Computed values

Formula  Symmetry  lab value  Method  Result
AuBaF6  P-1  -  r²SCAN  density-of-states mass of conduction electrons 20 m_0; conduction-band effective DOS at 300 K 2.2e+21 cm⁻³; ΔE to next CB (same spin) 0.02 eV; mh 33 m_0; effective hole mass for density of states calculations 23 m_0; 300 K effective density of valence-band states NV 2.7e+21 cm⁻³
ZnRh3Mg4  I4/mmm  -  r²SCAN  plasma energy ħω_p 4.98 eV; rms electron group velocity at EF 7.34 ×10⁵ m/s; figure of merit ρ0λ 15.3 ×10⁻¹⁶ Ω m²; lowest free-carrier plasma energy 4.94 eV; largest intraband plasma frequency 4.99 eV; ρλ along the most favorable axis 14.5 ×10⁻¹⁶ Ω m²
Ca2MnRh3  R-3m  -  r²SCAN  logarithmic volume derivative of the magnetic moment 0.50; K 109 GPa
zinc diarsenide  P43212  ZnAs2 (monoclinic, P21/c): band gap = 1.05 eV (exciton optical spectroscopy)  HSE  calculated E_gap 1.7 eV